Computed values

According to GGA-PBEsol, In3Ga2P5 [I-4m2] (remark: doubtful) has a total (electronic + ionic) dielectric constant of 13.9.

According to HSE, magnesium metavanadate [C2/m] has a calculated minimum vertical band gap of 4.339 eV.

At the HSE level, silver scandium indium bromide (Ag2ScInBr6) [R3] shows a calculated bandgap energy of 3.19 eV.

At the r²SCAN level, Pb3CdSTe3 [R3m] shows an atomic volume of 30.9 Å³ per atom.

At the GGA-PBEsol level, yttrium lutetium aluminum sulfide (Y2LuAlS6) [R3] (remark: without LO-TO splitting) shows a highest optical phonon frequency at Γ of 339 cm⁻¹.

At the GGA-PBEsol level, CaPbHfZrO6 [Cm] shows an electron effective mass m* of 0.54 m0.

At the MACE-MPA-0 (machine-learned potential) level, rubidium silver oxide (Rb3AgO2) [Ibam] (remark: without LO-TO splitting) shows a highest optical phonon frequency at Γ of 395 cm⁻¹.

At the rev-vdW-DF2 level, tin hydride (SnH) [R-3m] shows an atomic volume of 19.6 Å³ per atom.

According to GGA-PBEsol, BaAlGaB2O7 [R3] (uniaxial [11-20] strain of -1.2%) (remark: without LO-TO splitting) has a highest optical phonon frequency at Γ of 1285 cm⁻¹.

According to HSE, zinc indium selenide [P-42m] ((001) plane strained biaxially by -1%) has an atomic volume of 27.4 Å³ per atom. As measured, unstrained ZnIn2Se4 (I-4) has a volume of 26.60 Å³/atom (diffraction).

At the r2SCAN+D3(BJ)-ATM level, sodium tantalum oxide (Na7TaO6) [R3] (remark: without LO-TO splitting) shows a highest optical phonon frequency at Γ of 687 cm⁻¹.

At the Stillinger-Weber (force field) level, Cd2ZnSeTe2 [Cm] (remark: without LO-TO splitting) shows a highest optical phonon frequency at Γ of 293 cm⁻¹.

At the optB88-vdW level, iridium bismuth telluride (IrBiTe) [Pca21] (remark: doubtful: it includes the strain energy of another functional's geometry) shows a formation energy from the elements of -0.07 eV per atom.

According to PET-OMat-S (machine-learned potential), ordered K0.5Na1.5Te [P-4m2] has an atomic volume of 36.4 Å³ per atom.

According to r²SCAN, CdSiN2 [I-42d] (at a pressure of 15 GPa) has a ΔV/V of -6.586 %.

At the r²SCAN level, the Ca-Au-Ga-Al compound CaAuGaAl2 [I4mm] shows an atomic volume of 19.7 Å³ per atom.